Simulation summary

tetragonal thorium oxytelluride in P4/nmm, tetragonal / r2SCAN+D4 / lattice constant a 4.126 Å / length of lattice vector c 7.690 Å; vs experimental value: a = 4.128, c = 7.558 Å (diffraction)